Computed values

When monoclinic NdPO4 is calculated with B3LYP, the formation energy is -3.21 eV per atom. Experiment gives it a formation enthalpy of -1965 kJ/mol (monazite, powder, 298.15 K, high temperature drop solution calorimetry).
When Cu2Sc (I4/mmm) is calculated with BEEF-vdW, the formation energy is -0.27 eV per atom.
When InTiPd2 (Fm-3m) is calculated with revPBE+D3, the formation energy is -0.59 eV per atom.
We ran LAK on CsCl-type RhY and found that its formation energy is -0.86 eV per atom. In experiments on it, the formation enthalpy is -152.2 kJ/mol (powder, direct synthesis calorimetry at 1473 K).
When RbSc(SeO3)2 (P63mc) is calculated with DFT (r2SCAN), the formation energy is -1.90 eV per atom.
When Nb3CuO8 (P21/c) is calculated with LAK, the formation energy is -2.67 eV per atom.
We ran revTPSS on ZnTm (Pm-3m) and found that its formation energy is -0.34 eV per atom.
We ran vdW-DF2 on cubic SiAs2 and found that its formation energy is 0.26 eV per atom. In the lab, SiAs2 (Pbam) shows a formation enthalpy of -0.03835 eV/atom (298 K, direct synthesis drop calorimetry).
When brownmillerite Fe2Ca2O5 is calculated with r2SCAN+rVV10, the formation energy is -2.47 eV per atom. Experimentally, Fe2Ca2O5 (Pnma) has a formation enthalpy of -511.3 kcal/mol, or -2.4636 eV/atom (298 K).
We ran hybrid DFT (HSE06) on rock salt RbBr (Fm-3m) and found that its formation energy is -1.90 eV per atom. As measured, it has a formation enthalpy of -389.2 kJ/mol (298 K).
We ran DFT (r2SCAN) on scheelite-type MoCaO4 and found that its formation energy is -2.76 eV per atom. Experimentally, it has a formation enthalpy of -1546 kJ/mol, or -2.671 eV/atom (298 K, Kubaschewski's thermochemical tables).
When alpha-P4S3 is calculated with BEEF-vdW, the formation energy is -0.17 eV per atom. In the lab, it shows a formation enthalpy of -53.5 kcal/mol (298 K).
We ran BLYP on PbFCl-type SrClF and found that its formation energy is -3.36 eV per atom.
When W2ZrO8 (P213) is calculated with r2SCAN+D4, the formation energy is -2.67 eV per atom.
When BaTe4O9 (C2/c) is calculated with BLYP, the formation energy is -1.34 eV per atom.
When orthorhombic CaBr2 is calculated with hybrid DFT (HSE06), the formation energy is -2.22 eV per atom. As measured, it has a formation enthalpy of -682.8 kJ/mol, or -2.359 eV/atom.